Calculated properties

compound; space group; case; lab value; functional; remark; result
Zn2Ir; No. 63; element: Zn; -; PBEsol, harmonic; -; "lowest optical phonon at Γ (negative if imaginary) by PBEsol 73 cm⁻¹; highest phonon at Γ without the LO shift by PBEsol 248 cm⁻¹; lowest phonon among the waves that double the cell (negative if imaginary) by PBEsol 46 cm⁻¹; most imaginary phonon (negative, or 0 if there is none) by PBEsol 0 cm⁻¹; top of the phonon spectrum by PBEsol 248 cm⁻¹; mean phonon frequency by PBEsol 153 cm⁻¹"
TaNaO2; No. 187; -; -; HSE06 hybrid DFT; -; computed least direct gap 2.72 eV
GaZr2; No. 140; -; superconducting temperature 0.38 K (C16); anisotropic Eliashberg theory in PBEsol; -; superconducting temperature by anisotropic Eliashberg theory 1.8 K
GaY3S6; No. 36; -; -; r2SCAN, for one domain at 0 K; -; size of the longitudinal piezoelectric coefficient d along c 1.4 pC/N
ZrAgCsS3; No. 63; -; -; r2SCAN, of the electrons alone, at long wavelengths; -; "refractive index 2.564; birefringence 0.740"
NaOH·H2O; No. 33; -; -; r2SCAN meta-GGA; -; "largest coupling of a longitudinal thickness vibration 2.3 %; largest longitudinal piezoelectric strain coefficient 12.4 pC/N; largest longitudinal piezoelectric stress coefficient 0.27 C/m²; largest transverse coefficient e31,f of a clamped film 0.59 C/m²; largest longitudinal piezoelectric voltage coefficient 95.9 mV m/N; largest harvesting figure e31,f²/ε 2.3 GPa"
sodium lutetium double tungstate; No. 82; -; -; r2SCAN meta-GGA; without LO-TO splitting; highest zone-center phonon frequency 922 cm⁻¹
Ga2Hg3Te5Br2; No. 38; -; -; vdW-DF-cx; -; computed band gap 0.26 eV
NaCaP; P-62m; -; -; r2SCAN+rVV10; -; "Fröhlich coupling α of the electrons 1.13; binding of the electrons' large polaron 39.8 meV; Fröhlich coupling α of the holes 1.62; binding of the holes' large polaron 57.7 meV; mean energy of the longitudinal polar phonons 35 meV; static permittivity behind the polarons 17.5"
GaFeRh2; No. 225; -; -; r2SCAN meta-GGA; -; "largest atomic moment 3.42 μB; magnetisation 0.97 T; size of the spin polarisation at Fermi level 76 %; lead of parallel spins over the best other order 38 meV per magnetic atom"
ZnMg2BN3; No. 194; -; -; r2SCAN+rVV10; -; "density 3.30 g/cm³; cohesive energy 4.60 eV/atom"
ThC2; C2; -; -; r2SCAN+rVV10; -; net magnetic moment 0.00 μB per atom
Rb2GeSe3; C2/m; -; volume 33.99 Å³/atom (diffraction); r2SCAN meta-GGA; -; volume 34.9 Å³ per atom
Cd2CaLi; No. 225; wavelength: 350, thickness: 10; -; GGA-PBEsol; -; "yellowness b* 34; chroma C* 34; share of sunlight that a flat surface absorbs 22 %; transmittance of daylight through a film 10 nm thick 63 %; width of the hyperbolic range of photon energy 0.00 eV; contrast of the reflectance between polarisations at 350 nm 0 points"
La2Si6O15; No. 176; -; -; HSE06 hybrid DFT; -; computed band gap 6.92 eV
CdAgLaAs2; No. 156; -; -; r2SCAN+rVV10; -; "lowest optical vibration at Γ 59 cm⁻¹; highest vibration at Γ, with the longitudinal shift 201 cm⁻¹"